Calculated properties

| Formula | Symmetry | Method | Result | lab value |
|---|---|---|---|---|
| SrIn2As2 | P63/mmc | BEEF-vdW | average volume per atom 30.1 Å^3/atom | - |
| AlB2-type CrB2 | - | vdW-DF3-opt2 | spin magnetic moment of Cr 1.12 μB | ordered moment = 0.5 μB (hexagonal C32 (AlB2-type), single crystal, for Cr, neutron scattering) |